Computed values

According to PET-OMat-S (machine-learned potential), wurtzite ZnS [P6$_{3}$mc] (+0.75% [1$\bar{1}$00] uniaxial strain) has a volume of 20.3 Å³ per atom. Experimentally, unstrained ZnS (P63mc) has a volume of 19.81 Å³/atom (diffraction).